DFT results

hexagonal YbZnSn(101̄0) (P6₃mc), 4.0 Å slab; PBEsol; calculated E_g 0.0 eV [experiment: bulk YbZnSn (P63mc): band gap 0 eV (metallic, no gap)]
TiIrGe (P-62c), Hf substituting for Ti, 1 in 12; rMS-RPBEl; N(E) within ~0.4 eV of E_F 0.395 states/eV per atom
orthorhombic Cd₄Hg₂S₃Se₃ (Pmm2), V_Cd[0] (site 4 of 4), 24-atom supercell; r2SCAN; average outward displacement of the defect's nearest neighbors -0.049 angstrom; max. displacement of host atoms 0.196 angstrom
tetragonal YFe₂Ge₂ (I4/mmm); HISS (remark: doubtful: the cells may be in different spin or electronic states, so their differences needn't come from the stated change); N(E) within ~0.4 eV of E_F 0.314 states/eV per atom; spin polarisation of the electronic states near the Fermi level -0.06 %; maximum local spin moment 1.497 Bohr magnetons
orthorhombic Mg₃V₂O₈ (Cmce), Ge_V, 1/4 substitution; r2SCAN+D3(BJ); calculated maximum gap around the Fermi energy 3.150 eV; calculated energy gap between occupied and unoccupied states 0.019 eV [experiment: undoped Mg3V2O8 (Cmce): optical gap 3.85 eV (fundamental absorption boundary, optical absorption)]
PdCuZnAl, slab model of the (110) surface, roughly 11 Å in thickness, outermost Al sites occupied by Sn; HSE06; calculated E_g 0.0 eV
tetragonal FeRh₄ZnSn₂ (P4/mmm); BEEF-vdW; N(E) within ~0.4 eV of E_F 0.613 states/eV per atom; spin polarisation of the electronic states near the Fermi level -52.43 %; maximum local spin moment 3.083 Bohr magnetons
Lu2Ge2O7 (C2/m), (110) surface, 16.1 Å film; HLE16; calculated E_g 4.8 eV